Within r2SCAN+D3(BJ), ZrSe3 (zirconium triselenide) (P2_1/m, no. 11) is found to have an atomic volume of 24 Å^3/atom. Experimentally, ZrSe3 (P21/m) has a volume of 23.74 Å³/atom (diffraction).

Within r2SCAN, the point defect Vac_W⁰ in double perovskite Ca2CoWO6 (40-atom cell, chemical potentials of the pure elements) is found to have an E_form of 9.0 eV.

Ni substituting for Cu in Pd5AuCu2 (I4/mmm) (1 in 8) was studied in PBEsol (remark: doubtful), where its net spin magnetic moment per cell equals 0.526 Bohr magnetons.

Ba1 Sr2 Zn1 (110) (P4/mmm, no. 123) (5.6 Å thin film) was studied in PBEsol (remark: doubtful), where its D(E) averaged from about 0.2 eV below to about 0.2 eV above EF equals 1.222 states/eV per atom.

Within PBEsol, Fe2PdPt5 (I4/mmm) (remark: not the ground state) is found to have a D(E) averaged from about 0.4 eV below to about 0.4 eV above EF of 1.109 states/eV per atom, a spin polarisation near the Fermi level of -40.87 %, a maximum atom-resolved spin moment of 3.189 Bohr magnetons, a magneto-crystalline anisotropy energy per atom (positive values indicate an easy axis) of 0.390 meV/atom, a K_MCA (> 0 for an easy axis) of 4.381 MJ/m³ and an atomic orbital magnetic moment (most magnetic element) of 0.079 Bohr magnetons.

Within HSE12s, a neutral Mg interstitial in Rb2MgZnF6 (P4/mmm) (30-atom cell) is found to have a calculated largest energy gap near the Fermi level of 4.968 eV and a calculated gap between the highest occupied and lowest unoccupied levels of 4.968 eV.

Within HSE06, V substituting for Si in ZrSiO4 (I41/amd) (1 in 8) is found to have a calculated gap between the highest occupied and lowest unoccupied levels of 2.697 eV, a net spin magnetic moment per cell of 1 Bohr magnetons and a maximum atom-resolved spin moment of 0.759 Bohr magnetons.

Co1 Ga3 Zr2 (10-10) (P6_3/mmc, no. 194) (4.5 Å thin film) was studied in PBEsol, where its D(E) averaged from about 0.2 eV below to about 0.2 eV above EF equals 1.093 states/eV per atom and its maximum atom-resolved spin moment equals 0.730 Bohr magnetons.

A nanosheet of Mo1 Re1 Se6 Ta1 (Cm, no. 8) (3-layer) was studied in LDA (remark: doubtful), where its IP equals 5.1 eV.

A sheet of Bi5SbSe2Te7 (Cm) (1 layer) was studied in rVV10, where its conduction band minimum below the vacuum level equals 4.7 eV.

Within PBEsol, Rh3 W1 (100) (Pmmn, no. 59) (8.6 Å thin film) is found to have a D(E) averaged from about 0.2 eV below to about 0.2 eV above EF of 1.086 states/eV per atom.

Within HSE06, the (101) surface of Sc5RhAg4 (P4/mmm) (9.7 Å film) is found to have a calculated band gap of 0.0 eV.